First-principles data

## Al4P2AsSb (Pmm2), at 8 GPa
DFT (PBEsol) results
volume per atom: 21.1 Å³ per atom

## InGa2P3 (I-4m2), +1.5% biaxial strain in the (110) plane
DFT (PBEsol) results
lattice parameter a: 3.941 Å
c-axis lattice parameter: 17.07 Å
crystal density: 4.351 g/cm^3
mean NN distance: 2.406 Å
shortest In–neighbor distance in the first coordination shell: 2.527 Å
maximum first-shell bond length around indium: 2.527 Å

## MgZnO2 (R-3m), -1% uniaxial strain along [1-100]
PET-OMAD-S (machine-learned potential) results
remark: without LO-TO splitting
highest-frequency Γ mode without LO–TO splitting: 538 cm⁻¹

## Al2ScYN4 (R-3m, #166)
PET-OMat-S (machine-learned potential) results
volume per atom: 10.7 Å³ per atom

## fluorite-type SrCl2 (Fm-3m, #225), biaxially strained by -1% in the (001) plane
GW (G0W0@PBE) results
calculated energy band gap: 7.63 eV
experimental value: unstrained SrCl2 (Fm-3m): band gap = 7.5 eV (Cl K and L2)

## ordered Cd0.25Mg0.75O (Cm, #8), shear strain of +1.8% between the [010] and [001] directions
DFT (PBE) results
strain energy per atom: 0.492 meV atom⁻¹
shear stress σ_s: 0.657 GPa

## MoZrSe4, 2D sheet, uniaxial strain of +2% in the sheet plane, transverse to the shortest primitive vector
DFT (PBE) results
remark: doubtful: the result may have an error that comes from the set-up or the analysis
workfunction: 5.61 eV

## TiW3C2N2 (P3m1)
PET-OMAD-S (machine-learned potential) results
C44: 179.0 GPa
Poisson's ratio ν_H in the Hill approximation: 0.245
longitudinal sound speed in the polycrystalline material: 6.644 km s⁻¹
polycrystalline shear wave velocity: 3.859 km s⁻¹
Debye temperature from elastic constants: 589.5 K

## MgZn4S5 (R3m), -1.2% uniaxial strain along [11-20]
DFT (PBEsol) results
calculated energy band gap: 2.15 eV

## spinel Al2CdS4
PBEsol+D3(BJ) results
remark: doubtful: it includes the strain energy of another functional's geometry
E_f: -1.09 eV atom⁻¹

## ordered SnSe0.5Te0.5 (R-3m, #166), cell parameters taken from Pb2SeTe
DFT (PBEsol) results
mean NN distance: 3.102 Å
average of the 6 shortest interatomic distances from the Sn site: 3.136 Å

## NbSi4C5 (I-4m2), +1% uniaxial strain along [001], other dimensions held
DFT (PBE) results
calculated energy band gap: 0.00 eV

## Cd3S2Se (P3m1)
DFT (PBE) results
remark: without LO-TO splitting
highest-frequency Γ mode without LO–TO splitting: 278 cm⁻¹

## NbFeS4 (P-6m2, #187)
PBE+D3(BJ) results
volume per atom: 17.1 Å³ per atom

## NbHfCN (R3m, #160)
LAK results
DOS near E_F (about ±0.2 eV): 0.308 states/eV per atom
Fermi-surface average of v_F: 7.132 10⁵ m/s

## AgMo3 (Pm-3n, #223)
PET-OMAD-S (machine-learned potential) results
E_f: 0.37 eV atom⁻¹